DFT results

1. Ag4Zn (space group Immm): PET-MAD-S 1.6 (machine-learned potential) E$_{f}$ -0.01 eV atom⁻¹
2. NaAlPH (space group P63mc), at 10 GPa: r2SCAN0 calculated bandgap energy 3.60 eV
3. Na$_{2}$TlNbO$_{4}$ (space group I$\bar{4}$2m): LDA wavenumber of the lowest-lying optical phonon at the Brillouin zone centre (negative if imaginary) 48.19 cm⁻¹
4. CaPdSiN (space group P4/nmm): LDA V/N 15.1 Å3/atom
5. FeNbO$_{4}$ (space group Cmmm): MACE-MPA-0 (machine-learned potential) (remark: not the ground state) V/N 11.5 Å3/atom; vs measured: FeNbO4 (P2/c): volume = 10.82 Å³/atom (diffraction)
6. LiSn (space group P2/m): HISS density of states within about 0.4 eV of the Fermi energy 0.235 states/eV per atom
7. Ta6CuSn (space group Pm-3): WC (remark: doubtful: the average over energy may be far from the value at the Fermi level itself, and can even change the other way) density of states within about 0.2 eV of the Fermi energy 1.380 states/eV per atom
8. Sr$_{4}$Br$_{3}$Cl$_{5}$ (space group Pm): PBEsol wavenumber of the lowest-lying optical phonon at the Brillouin zone centre (negative if imaginary) 29.19 cm⁻¹, average high-frequency dielectric constant 3.000, n$_{∞}$ (orientational average) 1.732
9. As$_{4}$Te$_{5}$ (space group P2$_{1}$/m): rVV10 crystal density 5.148 g/cm^3, avg. NN distance r$_{NN}$ 2.648 Å, cell parameter a 8.065 Å, b 8.651 Å, unit cell dimension c 8.843 Å, interaxial angle β in the conventional cell 101.3 degrees
10. Pb4S2SeTe (space group P4mm), +4.5% uniaxial strain along [100], other dimensions held: MS-PBEl calculated E$_{g}$^dir 0.757 eV
11. Mg$_{3}$Zn$_{2}$O$_{5}$ (space group C2/m): PBEsol V/N 9.5 Å3/atom
12. Cs$_{2}$MgZnAg$_{2}$Se$_{4}$ (space group C222): LDA mixing enthalpy with respect to Cmme CsMgAgSe$_{2}$ and Cmme CsZnAgSe$_{2}$ -1.809 meV per atom
13. Ti$_{2}$NbIn (space group Fm$\bar{3}$m): PBEsol (remark: without LO-TO splitting) maximum zone-center phonon frequency (no LO-TO splitting) 245 cm⁻¹
14. In$_{2}$Al$_{3}$P$_{2}$As$_{3}$ (space group R3m): PET-MAD-S 1.6 (machine-learned potential) incompressibility 66 GPa
15. HfO2 (space group P42/nmc): r²SCAN (remark: without LO-TO splitting) maximum zone-center phonon frequency (no LO-TO splitting) 688 cm⁻¹; vs measured: HfO2 (monoclinic, P21/c): highest zone-centre phonon = 774 cm⁻¹ (highest Raman-active mode, Raman spectroscopy)
16. TaNbPd$_{10}$ (space group C2/m): LDA calculated bandgap energy 0.00 eV
17. SrScAgTe$_{3}$ (space group Cmcm): HSE06 calculated E$_{g}$^dir 1.350 eV, hole effective mass m$_{h}$* harmonically averaged over directions 0.294 mₑ, G$_{H}$ 16.99 GPa, polycrystalline Young's modulus (Hill) 44.73 GPa, Poisson's ratio (Hill) 0.317, polycrystalline longitudinal sound velocity 3.274 km s⁻¹
18. MnCo (space group Pmma), -0.5% biaxial strain in the (001) plane: mBEEF V/N 9.8 Å3/atom
19. BaInSi$_{2}$Ge (space group Imm2), on the lattice of BaInGa2Ge: r2SCAN+D3(BJ) density of states within about 0.2 eV of the Fermi energy 0.440 states/eV per atom
20. BaSrTe$_{2}$ (space group R3m): LDA hole effective mass m$_{h}$* harmonically averaged over directions 0.346 mₑ
21. La$_{2}$InSi (space group Amm2): PET-OMAD-S (machine-learned potential) wavenumber of the lowest-lying optical phonon at the Brillouin zone centre (negative if imaginary) 74.24 cm⁻¹
22. Sn$_{2}$TiS$_{3}$Se$_{3}$ (space group P3m1): LDA (remark: doubtful: the gap is so narrow that the bands may be crossed or inverted) calculated bandgap energy 0.07 eV
23. TiVMo2N2 (space group Imm2): LDA density of states within about 0.2 eV of the Fermi energy 0.528 states/eV per atom
24. SiO$_{2}$ (space group C222$_{1}$), +1.2% shear strain between [100] and [010]: Vashishta (force field) strain-induced change in total energy 0.103 meV per atom, shear stress τ 0.202 GPa
25. Cd2MnS3 (space group P63mc), +1% biaxial strain in the (11-20) plane: r2SCAN+rVV10 (remark: not the ground state) highest spin magnetic moment among all atomic sites 4.470 Bohr magnetons
26. CaMgAu2Al (space group I-4m2): PBEsol wavenumber of the lowest-lying optical phonon at the Brillouin zone centre (negative if imaginary) 67.79 cm⁻¹, ρ$_{ph}$(300 K) in the ab plane 12.25 μΩ·cm, phonon contribution to the c-axis resistivity at room temperature 15.19 μΩ·cm, total EPC strength λ 0.393, electron mean free path (EMFP) at room temperature 9.068 nm
27. CsAgZnTe$_{2}$ (space group I$\bar{4}$m2): r²SCAN V/N 32.3 Å3/atom
28. SrMg$_{3}$Pd$_{2}$ (space group P6/mmm): HSE06 density of states within about 0.2 eV of the Fermi energy 0.365 states/eV per atom
29. Ge$_{4}$SSe$_{2}$Te (space group C2/m): HISS calculated bandgap energy 0.58 eV
30. VMnIrNi (space group Pmmm), -1% uniaxial strain along [100]: r²SCAN (remark: doubtful) longest Ir bond length in the first coordination shell 2.648 Å, strain averaged over the two transverse directions 0.372 %
31. CaAg2La (space group Fm-3m), on the lattice of CaMg2La: HSE06 density of states within about 0.2 eV of the Fermi energy 0.844 states/eV per atom, average band velocity magnitude at E$_{F}$ 4.808 10⁵ m/s
32. Rh$_{2}$IrAl$_{3}$ (space group P4/mmm): vdW-DF3-opt1 (remark: doubtful: it includes the strain energy of another functional's geometry) E$_{f}$ -1.04 eV atom⁻¹